DFT results

formula  space group  case  method  volume [Å³ per atom]  experiment
L12 TiRh3  -  -  PBEsol  13.7  volume 13.96 Å³/atom (diffraction)
2H-CuInO2  -  -  PET-OMAD-S (machine-learned potential)  13.7  CuInO2 (R-3m): volume 13.60 Å³/atom (diffraction)
α-Sc  -  -  PBEsol  23.6  volume 25.00 Å³/atom (diffraction)
beryllium zinc selenide (BeZnSe2)  P-4m2  -  r2SCAN  19.9  -
ZrTi2TaN4  P4mm  -  MACE-MPA-0 (machine-learned potential)  10.7  -
delafossite CuGaO2  R-3m  at 5 GPa  PBEsol  10.6  CuGaO2 (R-3m) at ambient pressure: volume 11.32 Å³/atom (diffraction)
TiMoC  R3m  -  RPBE  13.0  -
potassium lithium telluride (KLiTe)  P4/nmm  4 GPa  PBEsol  25.2  KLiTe (P4/nmm) at ambient pressure: volume 30.12 Å³/atom (diffraction)
Pd-Au-In-Sn compound Pd2AuInSn  P3m1  -  BLYP  21.6  -
titanium vanadium carbide (TiVC2)  P4/mmm  -  r2SCAN  9.5  -
Li-Mg compound LiMg7  P-6m2  -  PBE  22.3  -
B2NP  Cm  uniaxial strain ∥ [010]: +0.75%  PBE+D3(BJ)  9.6  -
beta-LiAl  Fd-3m  -  r2SCAN  16.0  -
antifluorite Na2Se  -  -  PBEsol  26.0  volume 26.31 Å³/atom (diffraction)
Hf3ZrN4  P-6m2  -  r2SCAN  11.7  -
strontium calcium magnesium antimonide (SrCaMg4Sb4)  C2/m  -  LDA  27.7  -